AlAsGa₂Sb₂ [I-4m2, tetragonal] (-1% uniaxial strain along [110]) was studied in DFT (PBEsol), where its average strain perpendicular to the loading direction equals 0.251 %.

CdS₃Zn₂ [I-4m2, tetragonal] (-1.5% biaxial strain in the (001) plane) was studied in evGW0@r2SCAN, where its calculated Eg^dir equals 3.026 eV.

Within SOGGA, chalcopyrite CuInS₂ [I-42d, tetragonal] (+3% biaxial strain in the (001) plane, other dimensions held) is found to have an elastic strain energy of 16.91 meV atom⁻¹ and an average in-plane stress (σxx + σyy)/2 (tensile > 0) of 4.297 GPa.

Within MACE-MPA-0 (machine-learned potential), TiV5 [C2/m] is found to have a lowest zone-centre optic mode frequency (negative when imaginary) of 149.1 cm⁻¹.

Within optB88-vdW, Al₂AsGa₂N₃ [P3m1, trigonal] is found to have a density of states within about 0.2 eV of the Fermi energy of 0.137 states/eV per atom.

Ni5SnSb [P4/mmm] was studied in DFT-LDA, where its density of states within about 0.2 eV of the Fermi energy equals 0.498 states/eV per atom.

Within HSE06+D3(BJ), Mo₂S₈VW [P-6m2, hexagonal] (on the lattice of WHfMo2S8) is found to have a calculated band gap of 0.00 eV.

Within HSE06+BSE, h-BN [P6₃/mmc, hexagonal] (at 4 GPa) is found to have a lowest direct exciton binding energy of 0.612 eV, an energy of the lowest optically active exciton of 5.314 eV and an index of refraction at 589 nm (excitons included) of 2.231. Experimentally, BN (hexagonal, P63/mmc) at ambient pressure has an exciton binding energy of 150 meV (approximate) and a refractive index of 1.8.

Within vdW-DF-cx, Au₃Zn [P4/mmm, tetragonal] is found to have a density of states within about 0.2 eV of the Fermi energy of 0.276 states/eV per atom, an average Fermi velocity of 11.48 10⁵ m/s, a Hill shear modulus of 16.37 GPa, a polycrystalline Young's modulus (Hill) of 47.43 GPa, an elastic stiffness constant C11 of 164.2 GPa and an elastic stiffness constant C12 of 147.0 GPa.

Within PET-OMat-S (machine-learned potential), In3Au4Sn [Im-3m] is found to have an elastic stiffness constant C11 of 53.24 GPa, an elastic stiffness constant C12 of 55.23 GPa and an elastic stiffness constant C44 of -4.81 GPa.

Within HSE06 hybrid DFT, BaO₃Pb₂ [Imma, orthorhombic] is found to have a density of 7.125 g cm⁻³, a mean nearest-neighbour (NN) spacing of 2.273 angstrom, a unit-cell parameter a of 6.244 angstrom, a unit-cell edge length b of 8.041 angstrom, a c lattice constant of 11.13 angstrom and an average of the 3 shortest interatomic distances from the Pb site of 2.197 angstrom.

Within GLLB-SC, tetragonal O₃PbTi [P4mm, tetragonal] (+4.5% shear strain between [110] and [001]) is found to have a calculated band gap of 3.42 eV.

Within PET-MAD-S 1.6+D3(BJ) (machine-learned potential), Ba2AgN [R3m] is found to have an atomic volume of 28.2 Å^3/atom.

Within r2SCAN meta-GGA, AgFPbSe [P4/nmm, tetragonal] (-1% biaxial strain in the (001) plane) is found to have an atomic volume of 20.1 Å^3/atom.

Within DFT-LDA, V6PtGa [Pm-3] is found to have an atomic volume of 13.0 Å^3/atom.

AlW [P6₃/mmc, hexagonal] (on the lattice of TaAl) was studied in WC, where its density of states within about 0.2 eV of the Fermi energy equals 0.647 states/eV per atom and its average Fermi velocity equals 5.791 10⁵ m/s.

Cs₂F₆NaZn [Fm-3m, cubic] was studied in PET-MAD-S 1.6 (machine-learned potential), where its ΔHf equals -2.66 eV atom⁻¹.

Within r2SCAN+SOC, Li2MgGeSeS3 [P1] is found to have an atomic volume of 21.7 Å^3/atom.

Cu₂GeSiSr [I4mm, tetragonal] was studied in HSE06 hybrid DFT, where its density of states within about 0.2 eV of the Fermi energy equals 0.274 states/eV per atom.

MgGaAlO4 [Imma] was studied in HSE06 hybrid DFT (remark: without LO-TO splitting), where its highest phonon wavenumber at q = 0 (without LO–TO splitting) equals 739 cm⁻¹.

CoPd₂Sc₃ [P4/mmm, tetragonal] was studied in SevenNet-0 (machine-learned potential), where its elastic stiffness constant C44 equals 21.82 GPa, its ν (Hill average) equals 0.435, its polycrystalline longitudinal sound velocity equals 4.589 km/s, its polycrystalline shear wave velocity equals 1.554 km/s and its Debye temperature (elastic) equals 203.9 K.

Ag₂CaSe₂ [P-3m1, trigonal] was studied in DFT (PBEsol), where its atomic volume equals 22.2 Å^3/atom.

NaSeTeY [I2₁2₁2₁, orthorhombic] was studied in SevenNet-0 (machine-learned potential) (remark: without LO-TO splitting), where its highest phonon wavenumber at q = 0 (without LO–TO splitting) equals 209 cm⁻¹.

Within DFT-LDA, CGeSi₂ [Fmm2, orthorhombic] is found to have a density of states within about 0.4 eV of the Fermi energy of 0.085 states/eV per atom.

ScAgCr2O8 [I-4m2] (at 7.5 GPa) was studied in DFT (PBEsol), where its atomic volume equals 11.5 Å^3/atom.

Te [Pm-3m, cubic] (at 4.5 GPa) was studied in DFT (PBEsol), where its atomic volume equals 29.3 Å^3/atom. Experimentally, Te (P3121) at ambient pressure has a volume of 33.94 Å³/atom (diffraction).

Within OFR2, Mg₂NiSc₂ [I4/mmm, tetragonal] (+2% biaxial strain in the (001) plane) is found to have an atomic volume of 20.1 Å^3/atom.

Within PET-OMAD-S (machine-learned potential), ordered ZnSe₀.₄Te₀.₆ [I-4m2, tetragonal] is found to have an elastic stiffness constant C44 of 33.43 GPa, a ν (Hill average) of 0.299, a polycrystalline longitudinal sound velocity of 3.948 km/s, a polycrystalline shear wave velocity of 2.113 km/s and a Debye temperature (elastic) of 238.1 K.

Within PBEsol+DMFT, Co₄Fe₃Ge [P4/mmm, tetragonal] (at 4 GPa) is found to have a largest local d moment surviving at long times in the paramagnet of 2.516 μ_B and a largest unscreened (instantaneous) d-shell local moment of 2.741 μ_B.

Within r2SCAN meta-GGA, Bi₂Hf [P4/nmm, tetragonal] is found to have a density of 12.21 g cm⁻³, a mean nearest-neighbour (NN) spacing of 3.076 angstrom, a unit-cell parameter a of 4.301 angstrom, a c lattice constant of 8.772 angstrom and a mean radius of the first coordination shell around the bismuth site of 3.137 angstrom.

GeZr2TiO8 [Cmm2] was studied in MACE-MPA-0 (machine-learned potential), where its ΔHf equals -2.93 eV atom⁻¹.

AgBS₂ [I-42d, tetragonal] was studied in LAK, where its atomic volume equals 16.8 Å^3/atom.